Within DFT (PBE), In4As3P in P-43m (+1.5% uniaxial strain along [001]) is found to have a volume of 29 Å³ per atom.

Within DFT (PBE), WTiO4 in Cmmm is found to have a volume of 11 Å³ per atom.

ordered Al₀.₅Ga₀.₅N in P3m1, trigonal was studied in DFT (PBE), where its volume equals 11 Å³ per atom.

NbNiSi in F4̄3m, cubic ((111) in-plane biaxial strain of -1.5%) was studied in DFT (PBE), where its volume equals 15 Å³ per atom.

Experimentally, SrNbO3 (Pnma) has a volume of 13.07 Å³/atom (diffraction). cubic perovskite SrNbO3 in Pm-3m was studied in DFT (PBE), where its volume equals 13 Å³ per atom.

Within DFT (PBEsol), clinopyroxene-type LiVO₃ (uniaxial strain ε = +1.5% along [001]) is found to have a volume of 12 Å³ per atom.

As measured, unstrained AlSb (F-43m) has a volume of 28.86 Å³/atom (diffraction). AlSb in Pmmn, orthorhombic ((100) in-plane biaxial strain of -1.6%) was studied in DFT (PBEsol), where its volume equals 23 Å³ per atom.

Within DFT (PBE), InGaTe₃ in P6₃/mmc, hexagonal is found to have a volume of 33 Å³ per atom.

Within bond-order (force field), ordered Cd₀.₅Zn₀.₅Te in Cm, monoclinic is found to have a volume of 31 Å³ per atom.

Si₃C in P3m1, trigonal (at a pressure of 3 GPa) was studied in DFT (PBEsol), where its volume equals 14 Å³ per atom.

MnFeCo in P3m1, trigonal (uniaxial strain ε = +2.4% along [112̄0]) was studied in MEAM (force field), where its volume equals 12 Å³ per atom.

In experiments on Pt3In7 (Im-3m), the volume is 20.95 Å³/atom (293 K, diffraction). Within DFT (PBEsol), Pt3In7 in Im-3m is found to have a volume of 21 Å³ per atom.

Ga₃PSb₂ in P3m1, trigonal (at a pressure of 4.5 GPa) was studied in PBE+rVV10L, where its volume equals 25 Å³ per atom.

Experimentally, GaP (F-43m) has a volume of 20.24 Å³/atom (diffraction). GaP in R3̄m, rhombohedral was studied in DFT-LDA, where its volume equals 20 Å³ per atom.

Cd₇S₆Se in R3m, rhombohedral was studied in PET-OMAD-S (machine-learned potential), where its volume equals 25 Å³ per atom.

YScInN₃ in I4mm, tetragonal was studied in DFT (PBEsol), where its volume equals 13 Å³ per atom.